Relaxed structures from a DFT study of GaAs (F-43m) with Mn on 3.12% of the Ga sites (6.9×10²⁰ cm⁻³); periodic array of neutral dopants, at the undoped r2SCAN lattice

They can include metastable forms, forms that only their symmetry keeps from distorting, and reference structures, such as a clean host or a free molecule. Many lattices were held, and may come from another functional.

A doped cell (32 As, 31 Ga and 1 Mn atoms), relaxed in r2SCAN on the undoped crystal's lattice:
64
Lattice="11.336 0 0 0 11.336 0 0 0 11.336" pbc="T T T"
Mn 0 0 0
Ga 5.668 0 0
Ga 2.816 2.816 0
Ga 8.52 2.816 0
Ga 0 5.668 0
Ga 5.668 5.668 0
Ga 2.816 8.52 0
Ga 8.52 8.52 0
As 1.343 1.343 1.343
As 9.993 9.993 1.343
As 7.086 1.417 1.417
As 4.243 4.243 1.416
As 9.919 4.25 1.417
As 1.417 7.086 1.417
As 7.093 7.093 1.416
As 4.25 9.919 1.417
Ga 2.816 0 2.816
Ga 8.52 0 2.816
Ga 0 2.816 2.816
Ga 5.668 2.832 2.832
Ga 2.832 5.668 2.832
Ga 8.504 5.668 2.832
Ga 0 8.52 2.816
Ga 5.668 8.504 2.832
As 4.243 1.416 4.243
As 1.416 4.243 4.243
As 9.92 7.093 4.243
As 7.093 9.92 4.243
As 9.919 1.417 4.25
As 7.085 4.251 4.251
As 4.251 7.085 4.251
As 1.417 9.919 4.25
Ga 0 0 5.668
Ga 5.668 0 5.668
Ga 2.832 2.832 5.668
Ga 8.504 2.832 5.668
Ga 0 5.668 5.668
Ga 5.668 5.668 5.668
Ga 2.832 8.504 5.668
Ga 8.504 8.504 5.668
As 1.417 1.417 7.086
As 7.093 1.416 7.093
As 9.92 4.243 7.093
As 4.251 4.251 7.085
As 1.416 7.093 7.093
As 7.085 7.085 7.085
As 4.243 9.92 7.093
As 9.919 9.919 7.086
Ga 2.816 0 8.52
Ga 8.52 0 8.52
Ga 0 2.816 8.52
Ga 5.668 2.832 8.504
Ga 2.832 5.668 8.504
Ga 8.504 5.668 8.504
Ga 0 8.52 8.52
Ga 5.668 8.504 8.504
As 4.25 1.417 9.919
As 7.093 4.243 9.92
As 1.417 4.25 9.919
As 4.243 7.093 9.92
As 9.919 7.086 9.919
As 7.086 9.919 9.919
As 9.993 1.343 9.993
As 1.343 9.993 9.993

A doped cell (32 As, 31 Ga and 1 Mn atoms, net moment 4 μB), relaxed in r2SCAN on the undoped crystal's lattice:
64
Lattice="11.336 0 0 0 11.336 0 0 0 11.336" pbc="T T T"
Ga 2.836 2.833 0.017
Ga 8.5 8.498 0.016
As 1.427 1.422 1.425
As 7.09 1.414 1.413
As 9.921 4.244 1.414
As 4.259 4.256 1.419
As 1.415 7.09 1.415
As 7.079 7.076 1.42
As 4.246 9.92 1.415
As 9.912 9.908 1.423
Ga 2.836 0.013 2.836
Ga 0.014 2.831 2.831
Ga 5.673 2.83 2.831
Ga 2.833 5.672 2.83
Ga 8.507 5.663 2.831
Ga 5.665 8.503 2.831
Ga 11.321 8.5 2.835
Ga 8.503 11.32 2.829
As 9.921 1.413 4.243
As 1.417 9.919 4.245
As 4.26 1.417 4.257
As 7.089 4.247 4.25
As 1.421 4.253 4.252
As 4.251 7.085 4.251
As 9.918 7.076 4.257
As 7.083 9.914 4.253
Ga 2.833 2.83 5.668
Ga 8.508 2.827 5.666
Ga 0.003 5.663 5.664
Ga 5.671 5.666 5.667
Ga 2.831 8.503 5.667
Ga 8.507 8.503 5.67
Ga 0.001 11.334 5.666
Ga 5.673 11.332 5.665
As 1.416 1.415 7.087
As 7.08 1.416 7.079
As 4.252 4.249 7.084
As 9.919 4.255 7.078
As 1.42 7.073 7.078
As 7.087 7.086 7.085
As 4.261 9.915 7.077
As 9.922 9.919 7.09
Ga 8.502 0.011 8.501
Ga 5.666 2.829 8.503
Ga 11.323 2.833 8.501
Ga 2.833 5.661 8.505
Ga 8.507 5.671 8.502
Ga 0.015 8.496 8.499
Ga 5.671 8.503 8.506
Ga 2.838 11.323 8.495
As 4.245 1.415 9.919
As 9.908 1.427 9.907
As 1.417 4.242 9.921
As 7.081 4.255 9.914
As 4.258 7.076 9.918
As 9.921 7.089 9.921
As 1.431 9.906 9.902
As 7.091 9.918 9.921
Ga 8.501 2.834 11.321
Ga 0.002 5.666 11.334
Ga 5.67 5.665 11.334
Ga 2.835 8.5 11.322
Mn 0.002 11.333 11.327
Ga 5.667 11.334 11.333

A doped cell at another concentration (Ga15MnAs16), relaxed in r2SCAN on the undoped crystal's lattice:
{"group": "I-43m", "cell": {"a": 11.336}, "sites": [["As", "8c", 0.1186, 0.1186, 0.1186], ["As", "24g", 0.1248, 0.3743, 0.3743], ["Ga", "6b", 0, 0, 0.5], ["Ga", "24g", 0.0002, 0.2486, 0.7514], ["Mn", "2a", 0, 0, 0]]}

A doped cell at another concentration (16 As, 15 Ga and 1 Mn atoms, net moment 4.3 μB), relaxed in r2SCAN on the undoped crystal's lattice:
32
Lattice="-5.668 5.668 5.668 5.668 -5.668 5.668 5.668 5.668 -5.668" pbc="T T T"
As 4.24 4.241 -4.237
Ga 2.83 5.653 -2.83
As 4.247 1.41 -1.409
As 1.409 4.246 -1.408
Mn 0.003 0 0.005
Ga 5.669 0 0.002
Ga 2.84 2.839 0.015
Ga 0.001 5.671 0.002
As 4.246 -1.412 1.411
As 1.433 1.431 1.429
As 7.091 1.412 1.412
As -1.411 4.246 1.41
As 4.259 4.259 1.426
As 1.414 7.091 1.412
Ga 5.655 -2.832 2.833
Ga 2.839 0.015 2.837
Ga 0.017 2.838 2.835
Ga 5.685 2.835 2.836
Ga -2.831 5.655 2.832
Ga 2.834 5.684 2.836
Ga -0.014 8.498 2.836
As 4.243 -4.24 4.244
As 1.411 -1.411 4.244
As -1.407 1.409 4.243
As -4.237 4.242 4.242
As 4.259 1.425 4.258
As 1.424 4.258 4.259
Ga 2.831 -2.832 5.653
Ga 0.002 -0.001 5.668
Ga -2.829 2.829 5.651
Ga 2.834 2.833 5.685
As 1.411 1.411 7.091
